At the revPBE level, the (001) surface plane of galena (PbS) (14.7 Å thick) shows an ionization potential of 4.10 eV. When PbS (Fm-3m) is measured, the ionisation energy is 5 eV (photoemission threshold).
At the GFN1-xTB (tight binding) level, Si6GeC5 (Pm) shows a density of states within about 0.4 eV of the Fermi level of 0.067 states/eV per atom and an energy of mixing from SiGe and SiC in the Pm structure of -21.14 meV/atom.
At the DFT-PBE level, the (11-20) surface of Al2PAs (P3m1) (5.9 Å film) shows a mean distance to the nearest neighbour of 2.378 Å, a distance between the film's outermost nuclei of 4.497 Å and a shortest distance between two atoms of 2.324 Å.
According to DFT (LDA), the (010) surface of TiMoSi2 (P21/m) (5.9 Å film) has a surface energy of 2.27 J/m².
According to rev-vdW-DF2, a neutral I monovacancy (site 2 of 2) in Ge3Br2I4 (P-3m1) (simulation box of 36 atoms) has a mean outward shift of the defect site's first shell of neighbours of -0.201 Å and a largest shift of a host atom of 0.253 Å.
At the DFT-PBE level, Zr substituting for Nb in ScNbO4 (Pmc21) (1 in 4) shows a calculated widest gap near the Fermi level of 2.999 eV and a calculated gap between filled and empty levels of 0.000 eV. Experiment gives ScNbO4 (P2/c) an optical gap of 4.8 eV (from a fit with excitons, not a Tauc plot, at room temperature, by diffuse reflectance, on a powder).
At the DFT-r2SCAN level, the (100) surface plane of CaZnBiF (P4/nmm) (4.2 Å thick) shows a surface energy of 0.40 J/m².
At the HSE06@PBE level, a two-dimensional (2D) nanosheet of alpha-As2Te3 (1L) shows a calculated band gap of 0.95 eV. As measured, bulk As2Te3 (monoclinic, C2/m) has a band gap of 1.0 eV (0 K).
According to PBE+D3(BJ), a two-dimensional (2D) nanosheet of HfSSe (P3m1) (number of layers: 5) has a cleavage energy of 0.44 J/m².
At the DFT-PBEsol level, Ge4SnSiN8 (R3m) shows a bulk modulus of 231 GPa.
At the DFT (LDA) level, Mo2S3Se (Pm) shows a calculated band gap of 0.77 eV. Measurements on Mo2S3Se (alloy, P63/mmc) find an optical gap of 1.79 eV (1 layer, photoluminescence).
According to PBE0@PBE, a two-dimensional (2D) nanosheet of BN (Fmm2) (number of layers: 3) has a calculated band gap of 5.89 eV. In experiments on BN (hexagonal, trilayer, P63/mmc), the band gap is 6.2 eV (few layers, doped, 3 layers, 4.7 K, scanning tunnelling spectroscopy).
At the DFT-r2SCAN level, the (110) surface plane of MgNi2Ga (Fm-3m) (8.3 Å thick) shows a density of states within about 0.2 eV of the Fermi level of 0.477 states/eV per atom.
At the SevenNet-0 (machine-learned potential) level, WMoSi4 (C2/m) shows an energy of formation of -0.49 eV per atom.
At the LAK level, the (11-20) surface plane of SnSi3 (P3m1) (H-terminated 6.0 Å slab) (remark: doubtful: it includes the strain energy of another functional's geometry) shows a surface energy relative to the bulk and H2 molecules of -0.003 J/m².
According to DFT-PBE, Zr at the Ti position (site 2 of 5) in NbTi7Si8 (Pmmm) (substitution level 1/14) has a density of states within about 0.4 eV of the Fermi level of 0.628 states/eV per atom.
At the HSE06@PBE level, the (110) surface plane of C (Fd-3m) (H-terminated 3.8 Å slab) shows an electron affinity of 0.91 eV.
At the DFT-PBEsol level, Al at the Ge position (site 1 of 2) in HfZrGe2O8 (I-4m2) (substitution level 1/6) shows a substitution energy of -0.73 eV.
At the DFT (LDA) level, a slab model of the (0001) surface of Cu (around 10 Å in thickness) shows a density of states within about 0.2 eV of the Fermi level of 0.355 states/eV per atom.
At the optB88-vdW level, a neutral Te monovacancy in Nb2S3Te (P3m1) (simulation box of 24 atoms) (remark: doubtful) shows a density of states within about 0.4 eV of the Fermi level of 0.574 states/eV per atom.
According to DFT-PBEsol, the (10-10) surface plane of NiAl (R-3m) (7.0 Å thick) has a mean distance to the nearest neighbour of 2.360 Å, a distance between the film's outermost nuclei of 5.301 Å and a shortest distance between two atoms of 2.325 Å.
According to rev-vdW-DF2, a two-dimensional (2D) nanosheet of Bi3SbTe6 (Pm) (number of layers: 2) has an ionization potential of 5.19 eV.
At the DFT-PBE level, ferroelectric LiNbO3 shows a volume of 10.9 Å³ per atom. When it is measured, the volume is 10.62 Å³/atom (300 K, diffraction).
According to PBEsol+D3, 1T-SnSe2 (P-3m1) has a calculated band gap of 0.17 eV. In experiments on it, the band gap is 1.0 eV (n-type).